{"formula": "orthorhombic VTi₂HfO₈", "sg": "Cmmm, orthorhombic", "xc": "DFT (PBEsol)", "lattice constant a [Å]": 6.537, "lattice constant b [Å]": 6.558, "lattice constant c [Å]": 5.973}
{"formula": "TaZrCN", "sg": "P4/mmm", "xc": "DFT (PBEsol)", "lattice constant a [Å]": 3.174, "lattice constant c [Å]": 4.522}
{"formula": "rhombohedral Sn₃HfS₈", "sg": "R3̄m, rhombohedral", "case": "substitutional Sb impurity at the S site (next to 3 Sn), 1 out of 32", "xc": "r2SCAN meta-GGA", "lattice constant a [Å]": 7.467, "lattice constant c [Å]": 17.94, "mean distance from the doped site to its 3 nearest neighbours [Å]": 2.873, "change in volume per atom [%]": 1.662}
{"formula": "3R-CaSi2", "sg": "R-3m", "xc": "r2SCAN meta-GGA", "lattice constant a [Å]": 3.837, "lattice constant c [Å]": 15.84, "lab value": "a = 3.825, c = 15.882 Å (3-layer polytype, powder X-ray diffraction)"}
{"formula": "hexagonal Al₂ScP₃", "sg": "P6̄m2, hexagonal", "case": "substitutional Se impurity at the P site (next to 6 Al), 1 out of 12", "xc": "DFT (PBE)", "lattice constant a [Å]": 3.634, "lattice constant c [Å]": 9.104, "mean distance from the doped site to its 6 nearest neighbours [Å]": 2.659, "change in volume per atom [%]": 1.133}
{"formula": "monoclinic AlGaO₃", "xc": "DFT-LDA", "lattice constant a [Å]": 11.91, "lattice constant b [Å]": 2.939, "lattice constant c [Å]": 5.683}
{"formula": "WIrO4", "sg": "I41md", "xc": "r2SCAN meta-GGA", "lattice constant a [Å]": 6.496, "lattice constant c [Å]": 6.295}
{"formula": "orthorhombic SnGe₇", "sg": "Amm2, orthorhombic", "case": "substitutional As impurity at the Ge site (site 2 of 5), with 14.3% arsenic", "xc": "r2SCAN meta-GGA", "lattice constant a [Å]": 4.170, "lattice constant b [Å]": 8.200, "lattice constant c [Å]": 11.76, "mean distance from the doped site to its 4 nearest neighbours [Å]": 2.549, "change in volume per atom [%]": 3.248}
{"formula": "rhombohedral Ge₃C", "sg": "R3m, rhombohedral", "xc": "DFT-LDA", "lattice constant a [Å]": 3.574, "lattice constant c [Å]": 18.04}
{"formula": "B20 cobalt monosilicide", "xc": "DFT (PBE)", "lattice constant a [Å]": 4.430, "density [g/cm³]": 6.646, "mean distance to the nearest neighbour [Å]": 2.316, "mean distance from Si to its 13 nearest neighbours [Å]": 2.544, "lab value": "a = 4.447 Å (FeSi type (B20), X-ray diffraction), density 6.65 g/cm³ (cubic)"}
{"formula": "HfSTe", "case": "2D form", "xc": "r2SCAN meta-GGA", "lattice constant a [Å]": 3.787, "lattice constant b [Å]": 6.563, "mean distance to the nearest neighbour [Å]": 2.654, "height between the outermost atoms [Å]": 3.747, "mean distance from Te to its 3 nearest neighbours [Å]": 2.880}
{"formula": "anatase (titanium dioxide)", "case": "substitutional Sb impurity at the Ti site, with 10% antimony", "xc": "r2SCAN meta-GGA", "lattice constant a [Å]": 3.816, "lattice constant c [Å]": 9.604, "mean distance from the doped site to its 6 nearest neighbours [Å]": 1.972, "change in volume per atom [%]": 1.734}
{"formula": "SnGe4STe4", "sg": "Cm", "case": "Br substituting for Te (site 4 of 4), 1 in 12", "xc": "rVV10", "lattice constant a [Å]": 7.380, "lattice constant b [Å]": 4.236, "lattice constant c [Å]": 18.38, "mean distance from the doped site to its 3 nearest neighbours [Å]": 3.037, "change in volume per atom [%]": -0.963}
{"formula": "orthorhombic BiSn₂Sr₄SbP₄", "sg": "Fmm2, orthorhombic", "case": "substitutional Ba impurity at the Sr site (next to 5 P and 1 Sn), 1 out of 8", "xc": "DFT (PBE)", "lattice constant a [Å]": 8.912, "lattice constant b [Å]": 8.920, "lattice constant c [Å]": 18.11, "mean distance from the doped site to its 6 nearest neighbours [Å]": 3.254, "change in volume per atom [%]": 1.453}
{"formula": "hexagonal GST-147", "sg": "P3̄m1, trigonal", "case": "substitutional Mn impurity at the Sb site (site 2 of 2), 1 out of 12", "xc": "rev-vdW-DF2", "lattice constant a [Å]": 4.272, "lattice constant c [Å]": 23.59, "mean distance from the doped site to its 6 nearest neighbours [Å]": 2.874, "change in volume per atom [%]": -1.757}
{"formula": "MgCd2Zn3O6", "sg": "C2", "xc": "DFT (PBE)", "lattice constant a [Å]": 10.67, "lattice constant b [Å]": 4.787, "lattice constant c [Å]": 6.759}
{"formula": "In2AlSb3", "sg": "I-4m2", "case": "Ga substituting for Al, 1 in 5", "xc": "r2SCAN meta-GGA", "lattice constant a [Å]": 4.539, "lattice constant c [Å]": 19.32, "mean distance from the doped site to its 4 nearest neighbours [Å]": 2.696, "change in volume per atom [%]": -0.070}
{"formula": "RbLaO2", "sg": "R-3m", "case": "P substituting for O, 1 in 14", "xc": "DFT (PBE)", "lattice constant a [Å]": 3.807, "lattice constant c [Å]": 20.16, "mean distance from the doped site to its 3 nearest neighbours [Å]": 2.973, "change in volume per atom [%]": 4.630}
{"formula": "monoclinic Al₃Ga₂As₅", "sg": "Cm, monoclinic", "case": "substitutional Zn impurity at the Ga site (site 2 of 2), 1 out of 6", "xc": "r2SCAN meta-GGA", "lattice constant a [Å]": 6.950, "lattice constant b [Å]": 4.016, "lattice constant c [Å]": 16.49, "mean distance from the doped site to its 4 nearest neighbours [Å]": 2.447, "change in volume per atom [%]": -0.182}
{"formula": "TiTaSi₂", "case": "(100) surface slab, around 7 Å in thickness, indices relative to the ordered structure's axes", "xc": "DFT (PBE)", "lattice constant a [Å]": 4.560, "lattice constant b [Å]": 7.540, "mean distance to the nearest neighbour [Å]": 2.587, "height between the outermost atoms [Å]": 5.463}
{"formula": "Ta2O5", "sg": "Pmmn", "xc": "DFT (PBEsol)", "lattice constant a [Å]": 3.848, "lattice constant b [Å]": 13.00, "lattice constant c [Å]": 3.875, "density [g/cm³]": 7.570, "mean distance to the nearest neighbour [Å]": 1.921, "shortest distance between two atoms [Å]": 1.891, "lab value": "Ta2O5 (phase not stated): density 8.2 g/cm³ (given as specific gravity)"}
{"formula": "SiGe", "sg": "R-3m", "case": "Sb substituting for Ge, 1 in 14", "xc": "DFT (PBEsol)", "lattice constant a [Å]": 3.945, "lattice constant c [Å]": 19.36, "mean distance from the doped site to its 4 nearest neighbours [Å]": 2.600, "change in volume per atom [%]": 1.394}
{"formula": "trigonal Ru₉Nb₂Ta", "sg": "P3̄m1, trigonal", "xc": "DFT (PBEsol)", "lattice constant a [Å]": 5.444, "lattice constant c [Å]": 6.671, "density [g/cm³]": 12.38, "mean distance to the nearest neighbour [Å]": 2.721, "shortest distance between two atoms [Å]": 2.721}
{"formula": "monoclinic Ga₇AsSb₆", "sg": "Cm, monoclinic", "case": "substitutional P impurity at the Sb site (site 3 of 6), 1 out of 18", "xc": "r2SCAN meta-GGA", "lattice constant a [Å]": 7.397, "lattice constant b [Å]": 4.271, "lattice constant c [Å]": 24.51, "mean distance from the doped site to its 4 nearest neighbours [Å]": 2.423, "change in volume per atom [%]": -1.664}
{"formula": "β-TaNO", "sg": "P2₁/c, monoclinic", "xc": "DFT-LDA", "lattice constant a [Å]": 4.929, "lattice constant b [Å]": 5.003, "lattice constant c [Å]": 5.150, "density [g/cm³]": 11.20, "mean distance to the nearest neighbour [Å]": 2.014, "β of the conventional cell [°]": 99.88, "lab value": "a = 4.967, b = 5.035, c = 5.183 Å (baddeleyite (monoclinic), 300 K, powder XRD, on the paper's own axes)"}
{"formula": "rhombohedral LaGaO3", "sg": "R-3c", "xc": "DFT (PBEsol)", "lattice constant a [Å]": 5.528, "lattice constant c [Å]": 13.28, "density [g/cm³]": 7.278, "mean distance to the nearest neighbour [Å]": 2.061, "shortest distance between two atoms [Å]": 1.975, "lab value": "a = 5.543, c = 13.433 Å (diffraction); LaGaO3 (perovskite, Pnma): density 7.208 g/cm³ (from unit-cell volume)"}
{"formula": "cubic Zn₁₃Sr", "sg": "Fm3̄c, cubic", "case": "substitutional Ga impurity at the Zn site (12-fold site), 1 out of 26", "xc": "DFT (PBEsol)", "lattice constant a [Å]": 12.07, "mean distance from the doped site to its 12 nearest neighbours [Å]": 2.625, "change in volume per atom [%]": 0.825}
{"formula": "NaCl-type tin arsenide", "xc": "DFT (PBEsol)", "lattice constant a [Å]": 5.717, "density [g/cm³]": 6.881, "mean distance to the nearest neighbour [Å]": 2.859, "shortest distance between two atoms [Å]": 2.859, "lab value": "a = 5.681 Å (NaCl type)"}
{"formula": "orthorhombic CaPbO₂", "sg": "Pmma, orthorhombic", "xc": "DFT (PBE)", "lattice constant a [Å]": 4.916, "lattice constant b [Å]": 4.993, "lattice constant c [Å]": 5.466, "density [g/cm³]": 6.914, "mean distance to the nearest neighbour [Å]": 2.320, "shortest distance between two atoms [Å]": 2.281}
{"formula": "monoclinic Si₈C₇Ge", "sg": "Pm, monoclinic", "xc": "DFT (PBE)", "lattice constant a [Å]": 5.560, "lattice constant b [Å]": 3.151, "lattice constant c [Å]": 10.57}
{"formula": "PdNiSi", "sg": "P-62m", "xc": "DFT (PBE)", "lattice constant a [Å]": 6.151, "lattice constant c [Å]": 3.508, "density [g/cm³]": 8.373, "mean distance to the nearest neighbour [Å]": 2.379, "shortest distance between two atoms [Å]": 2.335}
{"formula": "HfWO4", "sg": "P4/mmm", "xc": "DFT (PBE)", "lattice constant a [Å]": 3.576, "lattice constant c [Å]": 4.926}